ordered Sc$_{0.5}$Al$_{0.5}$N (P4/mmm) (pressurized to 6 GPa) was studied in GW (G₀W₀@PBE), where its calculated minimum vertical band gap equals 1.694 eV.

Within DFT (LDA), Ga$_4$NSb$_3$ (P$\bar{4}$m2) is found to have a DOS near E$_F$ (about ±0.2 eV) of 0.212 states/eV per atom.

Within GW (G₀W₀@PBE), HfZrO4 (P-4m2) (+1% uniaxial strain along [110]) is found to have a calculated minimum vertical band gap of 5.914 eV.

Within PET-OMat-S (machine-learned potential), iodargyrite (AgI) is found to have a volume per atom of 36 Å³/atom. Experimentally, AgI (P63mc) has a volume of 34.03 Å³/atom (diffraction).

Within SevenNet-0 (machine-learned potential), α-PbO2-type SiO$_2$ is found to have a formation energy from the elements of -2.6 eV per atom. Measurements on SiO2 (alpha, P3121) find a formation enthalpy of -910.94 kJ/mol, or -3.1471 eV/atom (298 K).

Sr2ZrSnO6 (I4/m) was studied in rigid-ion Morse (force field) (remark: without LO-TO splitting), where its top zone-centre optical mode equals 903 1/cm.

Within PBEsol+D3(BJ)-ATM, ordered Zr$_{0.5}$Ti$_{0.5}$O$_2$ (I$\bar{4}$m2) is found to have a volume per atom of 13 Å³/atom.

Within GFN1-xTB (tight binding), ordered Si$_{0.5}$Ge$_{0.5}$ (Cm) (ε$_{biax}$ = +1.6% in the (010) plane) is found to have a lowest zone-center optical phonon frequency (negative if imaginary) of 79.11 1/cm.

InOBr (Pmmn) (uniaxial [010] strain of +3%) was studied in PBE+D3(BJ), where its static k value equals 8.

SnZrSe$_4$ (P$\bar{3}$m1) was studied in DFT (LDA) (remark: doubtful: it includes the strain energy of another functional's geometry), where its formation energy from the elements equals -0.8 eV per atom.

AlScSi$_2$O$_7$ (C2) was studied in DFT-PBEsol, where its effective mass of electrons equals 1.51 m0.

WZnO$_3$ (R$\bar{3}$c) was studied in DFT-PBEsol, where its formation energy from the elements equals -1.6 eV per atom.